Compound  Symmetry  Functional  Length of lattice vector a [Å]  Lattice constant c [Å]  experiment
SrPdSn3  I4mm  r2SCAN meta-GGA  4.833  11.28  a = 4.793 Å (X-ray powder diffraction)